Simulation summary

tin dioxide (SnO$_2$) in Cc by DD-RSH-CAM → computed smallest valence-to-conduction band gap at the same k-point 6.384 eV; vs observed: SnO2 (P42/mnm): band gap = 3.6 eV (300 K, optical)